First-principles data

compound  symmetry  system  method  remark  result  lab value
BaAl2ZrO6  No. 123  -  HSE06@PBE  -  theoretical minimum vertical band gap 4.035 eV  -
Ta2MoCd  No. 225  -  r2SCAN+SOC  doubtful: so small a gap may close between the k-points  theoretical electronic band gap 0.04 eV  -
HfMoN2  No. 187  +1% biaxial strain in the (11-20) plane  r2SCAN+rVV10  -  density of states N(E) averaged over approximately E_F ± 0.2 eV 0.556 states/eV per atom  -
NaAgO  No. 216  +1% biaxial strain in the (001) plane  PBEsol  -  average volume per atom 14.7 Å3/atom  unstrained NaAgO (I-4m2): volume 17.37 Å³/atom (diffraction)
RhHgPb4  No. 97  +1.5% uniaxial strain along [100]  PET-OMAD-S (machine-learned potential)  -  average volume per atom 24.6 Å3/atom  -
LuNbO4  No. 115  -  HSE06  -  theoretical minimum vertical band gap 3.448 eV  -
Sc3InGaN5  I4mm  -1% uniaxial strain along [001]  PBEsol  -  average lateral strain 0.282 %  -
Ru3Pd2Ge2Si3  Cmmm  -  MACE-MPA-0 (machine-learned potential)  -  ΔE_f -0.31 eV/atom  -